DFT results

ScTi2W (P4/mmm) | DFT (r2SCAN) | volume: 18.6 Å³ per atom
Sn2SCl2 (P2_1/m) | r²SCAN+rVV10 | formation energy from the elements: -0.86 eV/atom
orthorhombic VGdO3 | r²SCAN+U | elastic shear modulus: 90.0 GPa | tensile modulus: 234 GPa | Poisson's ratio σ: 0.30 | density ρ: 7.38 g/cc | bulk modulus under hydrostatic loading: 194 GPa | elastic anisotropy (universal index): 0.14 [experimental value: density 7.41 g/cm³ (perovskite, from unit-cell volume)]
Al3TiY2 (R-3m) | DFT (r2SCAN) | electric field gradient Vzz at Al: -3.00 ×10²¹ V/m² | EFG asymmetry (Al): 0.03 | abs(CQ) for Al: 10.6 MHz | highest nuclear quadrupole resonance frequency of aluminum: 3.19 MHz
NbSrRb5P4 (Cc) | r²SCAN+rVV10 | Nb–P nearest-neighbor distance: 2.41 angstrom | Sr–P nearest-neighbor distance: 3.09 angstrom | Rb–P nearest-neighbor distance: 3.30 angstrom
Ir6WV (P-6m2) | DFT (r2SCAN) | imaginary part of the interband dielectric function at 0.5 eV: 34 | imaginary part of the interband dielectric function at 0.75 eV: 39 | imaginary part of the interband dielectric function at 1 eV: 40 | imaginary part of the interband dielectric function at 1.25 eV: 32 | imaginary part of the interband dielectric function at 1.5 eV: 40 | imaginary part of the interband dielectric function at 2 eV: 40
K2CdGeBr6 (R3) | r²SCAN+rVV10 | volume: 31.3 Å³ per atom
K2Mg3SiAs4 (C222) | r²SCAN+rVV10 | avg. Bader charge (K): 0.81 e | avg. Bader charge (Mg): 1.59 e | avg. Bader charge (Si): 0.78 e | avg. Bader charge (As): -1.79 e
FePd (Pmma) | DFT (r2SCAN) | net magnetic moment μ: 1.76 μB per atom [experimental value: Fe0.5Pd0.5 (alloy, Fm-3m): saturation moment per atom 1.586 μB]
MgCd2ZnTe4 (I-4) | r²SCAN+rVV10 | electric field gradient Vzz at Mg: -0.185 ×10²¹ V/m² | EFG asymmetry (Mg): 0.00 | abs(CQ) for Mg: 0.889 MHz | highest nuclear quadrupole resonance frequency of magnesium: 0.267 MHz | electric field gradient Vzz at Zn: -0.105 ×10²¹ V/m² | EFG asymmetry (Zn): 0.00
PtAuSb4 (P21/c) | DFT (r2SCAN) | C11: 178 GPa | C12: 52.8 GPa | C13: 53.9 GPa | C22: 180 GPa | C23: 55.4 GPa | C33: 179 GPa
UGeO4 (I41/a) | r²SCAN+U | ΔE to next VB (same spin): 0.03 eV